Simulation summary

We ran optB88-vdW on a slab cut parallel to the (001) plane of cesium chloride (CsCl) (approx. thickness 14 Å, Ag instead of the outermost Cs) and found that its ionisation energy is 7.25 eV.
When a (10$\bar{1}$0)-oriented surface of WZ indium phosphide (d$_{slab}$ = 10.8 Å) is calculated with HSE06@PBE, the ionisation energy is 5.53 eV. In the lab, InP (phase not stated) shows an ionisation energy of 5.69 eV (photothreshold).
We ran LDA on a freestanding sheet of lead bromide (PbBr$_2$) [Cmce] (1-layer) and found that its ionisation energy is 7.13 eV.
We ran PBE on a freestanding sheet of ordered W$_{0.5}$Mo$_{0.5}$Se$_{1.5}$Te$_{0.5}$ [P2/m] (N = 2 layers) and found that its ionisation energy is 5.19 eV.
We ran r2SCAN on a (100)-oriented surface of rutile (titanium dioxide) (d$_{slab}$ = 6.9 Å) and found that its ionisation energy is 8.20 eV. Experimentally, TiO2 (P42/mnm) has an ionisation energy of 8.2 eV ((110) face).
We ran MS2 on a (11$\bar{2}$0)-oriented surface of AuGaSTe [R3m] (d$_{slab}$ = 8.5 Å) and found that its ionisation energy is 5.41 eV.
When a (010)-oriented surface of Ga$_2$Al$_3$NP$_4$ [Cm] (d$_{slab}$ = 5.6 Å) is calculated with PBE, the ionisation energy is 5.58 eV.
When a (010)-oriented surface of Ti$_2$N$_2$O [Cmc2$_1$] (d$_{slab}$ = 6.0 Å) is calculated with PBEsol, the ionisation energy is 4.83 eV.
When the (11-20) surface of GaAlNP [R3m] (5.3 Å film) is calculated with PBE, the ionisation energy is 5.27 eV.
When the (0001) surface of ilmenite-type LiTaO3 [R-3] (19.3 Å film) is calculated with PBE, the ionisation energy is 6.75 eV.
We ran LDA on a freestanding sheet of orthorhombic germanium monosulfide (N = 3 layers) and found that its ionisation energy is 4.86 eV. Experimentally, GeS (orthorhombic layered, Pnma) has an ionisation energy of 5.74 eV (XPS).
We ran PBEsol+D3 on a freestanding sheet of ordered SnS$_{0.5}$Se$_{1.5}$ [Cm] (1-layer) (remark: doubtful) and found that its ionisation energy is 6.17 eV.